Calculated properties

When LiZnAsS4 in I-4 is calculated with hybrid DFT (HSE06), the theoretical direct gap Eg^dir is 3.41 eV and the theoretical fundamental gap including spin–orbit effects is 3.12 eV.
When RbLiBeTe2 in I-4m2 is calculated with hybrid DFT (HSE06), the theoretical direct gap Eg^dir is 2.92 eV, the theoretical fundamental gap including spin–orbit effects is 2.58 eV and the theoretical smallest direct gap including spin–orbit coupling (SOC) is 2.63 eV.
When Sr4HfO6 in R-3c is calculated with hybrid DFT (HSE06), the theoretical direct gap Eg^dir is 5.37 eV, the theoretical fundamental gap including spin–orbit effects is 5.31 eV and the theoretical smallest direct gap including spin–orbit coupling (SOC) is 5.31 eV.
We ran hybrid DFT (HSE06) on Rb2Li2NpSe4 in C2/m and found that its theoretical direct gap Eg^dir is 2.33 eV.
When C4H6BCrF5N2 in C2/c is calculated with hybrid DFT (HSE06), the theoretical direct gap Eg^dir is 4.34 eV.
When KAuSe in Cmcm is calculated with hybrid DFT (HSE06), the theoretical direct gap Eg^dir is 3.08 eV, the theoretical fundamental gap including spin–orbit effects is 2.62 eV and the theoretical smallest direct gap including spin–orbit coupling (SOC) is 2.95 eV.
We ran hybrid DFT (HSE06) on CdZnGeSe4 in I-4 and found that its theoretical direct gap Eg^dir is 1.86 eV, its theoretical fundamental gap including spin–orbit effects is 1.72 eV and its theoretical smallest direct gap including spin–orbit coupling (SOC) is 1.72 eV.
We ran hybrid DFT (HSE06) on AcBeBrF4 in C2/m and found that its theoretical direct gap Eg^dir is 5.31 eV, its theoretical fundamental gap including spin–orbit effects is 5.26 eV and its theoretical smallest direct gap including spin–orbit coupling (SOC) is 5.28 eV.
We ran hybrid DFT (HSE06) on Rb2K2OCl2 in I4/mmm and found that its theoretical direct gap Eg^dir is 2.13 eV and its theoretical fundamental gap including spin–orbit effects is 2.13 eV.
We ran hybrid DFT (HSE06) on Bi5O7F in P-1 and found that its theoretical direct gap Eg^dir is 3.79 eV, its theoretical fundamental gap including spin–orbit effects is 3.48 eV and its theoretical smallest direct gap including spin–orbit coupling (SOC) is 3.58 eV.
When V2O3F in Imma is calculated with hybrid DFT (HSE06), the theoretical direct gap Eg^dir is 1.91 eV.
We ran r2SCAN+rVV10 on Nb2OF8 in P2/c and found that its theoretical direct gap Eg^dir is 5.13 eV.
We ran DFT (r2SCAN) on RhGeSbO6 in P-31c and found that its theoretical direct gap Eg^dir is 1.40 eV and its theoretical fundamental gap including spin–orbit effects is 1.34 eV.
When BaNb2O6 in Pbam is calculated with GW (G0W0 from r2SCAN), the theoretical direct gap Eg^dir is 4.95 eV, the quasiparticle weight at the valence band maximum is 0.74, the Z(CBM) is 0.79, the theoretical fundamental gap including spin–orbit effects is 4.35 eV and the theoretical smallest direct gap including spin–orbit coupling (SOC) is 4.94 eV. Measurements on BaNb2O6 (C2221) find a band gap of 3.77 eV (powder, diffuse reflectance) and a band gap of 3.84 eV (powder, diffuse reflectance).
When ScPS4 in P-1 is calculated with GW (G0W0 from r2SCAN), the theoretical direct gap Eg^dir is 3.49 eV, the quasiparticle weight at the valence band maximum is 0.76 and the Z(CBM) is 0.76.
When Ca2GaAlO5 in Cmc21 is calculated with DFT (r2SCAN), the theoretical direct gap Eg^dir is 4.40 eV.
When Na2V3Br8 in R-3m is calculated with hybrid DFT (HSE06), the theoretical direct gap Eg^dir is 4.01 eV.
We ran hybrid DFT (HSE06) on NaLi2AsSe4 in I-42m and found that its theoretical direct gap Eg^dir is 1.76 eV and its theoretical fundamental gap including spin–orbit effects is 1.73 eV.
We ran hybrid DFT (HSE06) on Na2PaNpN4 in P2/m and found that its theoretical direct gap Eg^dir is 2.52 eV.
We ran hybrid DFT (HSE06) on C3H3Cu3I3N3 in Pnma and found that its theoretical direct gap Eg^dir is 2.03 eV, its theoretical fundamental gap including spin–orbit effects is 1.82 eV and its theoretical smallest direct gap including spin–orbit coupling (SOC) is 1.87 eV.
We ran hybrid DFT (HSE06) on Pu(IO3)4 in P42/n and found that its theoretical direct gap Eg^dir is 3.30 eV.
We ran r2SCAN+rVV10 on beta-Hg(IO3)2 and found that its theoretical direct gap Eg^dir is 3.24 eV and its theoretical fundamental gap including spin–orbit effects is 3.16 eV.
When ordered Na0.5Li0.5TlCl4 in I-4 is calculated with r2SCAN+rVV10, the theoretical direct gap Eg^dir is 2.39 eV and the theoretical fundamental gap including spin–orbit effects is 2.39 eV.
When Pb4Sn2Ta2O13 in Imm2 is calculated with DFT (r2SCAN), the theoretical direct gap Eg^dir is 2.32 eV and the theoretical fundamental gap including spin–orbit effects is 1.75 eV.